Simulation summary

Q: What does GGA-PBEsol give for Co5Mg (P-62m, #189) (lattice fixed to that of MgRh5) (remark: doubtful: a control may not isolate what it is meant to, or may not be quite as described)?
A: The largest local magnetic moment (spin contribution) is 1.815 Bohr magnetons.

Task: estimate the SevenNet-l3i5 (machine-learned potential) result for PdNiHfMg (Cmm2, #35).
Answer: V/N 17.1 Å³/atom

Q: What does HSE06 hybrid DFT give for CV2 (P-3m1, #164)?
A: The V/N is 10.5 Å³/atom.
In experiments on CV2 (Pbcn), the volume is 10.99 Å³/atom (diffraction).

Task: estimate the r2SCAN meta-GGA result for AuPd3 (I4/mmm, #139).
Answer: lowest zone-center optical phonon frequency (negative if imaginary) 120.2 cm⁻¹